Calculated properties

We ran WC on AlCu2Mo (space group F-43m) and found that its DOS within ~0.2 eV of E_F is 1.068 states/eV per atom, its average band velocity magnitude at E_F is 2.141 10⁵ m/s, its spin polarization around the Fermi energy is 8.34 % and its largest single-site spin moment (m_max) is 0.480 Bohr magnetons.
When gamma-CuTi is calculated with PET-OMat-S (machine-learned potential), the volume is 14.3 A^3/atom. As measured, it has a volume of 14.22 Å³/atom (diffraction).
We ran DFT (PBE) on AuPt (space group P4/mmm) (remark: doubtful) and found that its DOS within ~0.4 eV of E_F is 0.845 states/eV per atom.
When NaI (sodium iodide) (space group Fm-3m) is calculated with r2SCAN meta-GGA, the directional harmonic mean hole mass ⟨1/m_h*⟩⁻¹ is 0.830 m_e.